Simulation summary

alpha-Ta2C in P-3m1, #164 by DFT-r2SCAN → product of resistivity and electron mean free path in the ab plane 23.38 10⁻¹⁶ Ω m², c-axis resistivity–mean free path product 18.71 10⁻¹⁶ Ω m²
rock salt NbC, at 2 GPa by DFT-PBEsol → near-Fermi-level density of states (DOS, window half-width ≈ 0.2 eV) 0.358 states/eV per atom, average electron speed at the Fermi level 8.245 10⁵ m/s, Hill-averaged shear modulus G_H 226.0 GPa, VRH-averaged elastic modulus E 552.0 GPa, elastic modulus C11 741.1 GPa, elastic modulus C12 124.8 GPa [expt.: NbC (Fm-3m) at ambient pressure: shear modulus 167 GPa (average shear modulus), Young's modulus 580 GPa; NbC (rock salt, Fm-3m) at ambient pressure: C11 620 GPa (single crystal), C12 200 GPa (single crystal)]
rock salt CsF in Fm-3m, #225, at 2 GPa by PET-OMAD-S (machine-learned potential) (remark: without LO-TO splitting) → highest phonon wavenumber at q = 0 (without LO–TO splitting) 139 1/cm [expt.: CsF (Fm-3m): highest zone-centre phonon 127 cm⁻¹ (film, far-infrared transmission)]
C1 N3 Zr4 in P4/mmm, #123, in the Ti4CN3 lattice by DFT-PBEsol → basal-plane resistivity due to electron-phonon scattering at 300 K 6.521 μΩ·cm, phonon contribution to the c-axis resistivity at 300 K 6.530 μΩ·cm, λ_ep 0.465, average distance an electron travels between collisions at 300 K 12.42 nm
InI in Cmcm by revTPSS → E_f -0.5 eV/atom [expt.: formation enthalpy -116 kJ/mol (298 K)]
Cu1 Nb2 Ru1 in P4/mmm, #123 by MACE-MPA-0 (machine-learned potential) → E_f 0.0 eV/atom
Ba1 C1 O3 in R3m, #160 by DFT-PBEsol → θ_D from elastic constants 314.2 K
Al3 Ga1 N4 in P3m1, #156 by mBJ → hole conductivity effective mass (directional harmonic mean) 0.801 m0
As1 B2 Sb1 in R3m, #160, ε_[0001] = +1.5%, uniaxial by DFT-PBEsol → volume per atom 16 Å³/atom
B1 ZrC by DFT-PBEsol → λ_ep 0.172, average distance an electron travels between collisions at 300 K 22.19 nm
AuCu3-type YIn3, +1% isotropic strain within the (001) plane by DFT-PBEsol (remark: without LO-TO splitting) → highest phonon wavenumber at q = 0 (without LO–TO splitting) 164 1/cm
half-Heusler ScNiSb in F-43m, #216 by DFT-PBEsol (remark: without LO-TO splitting) → highest phonon wavenumber at q = 0 (without LO–TO splitting) 247 1/cm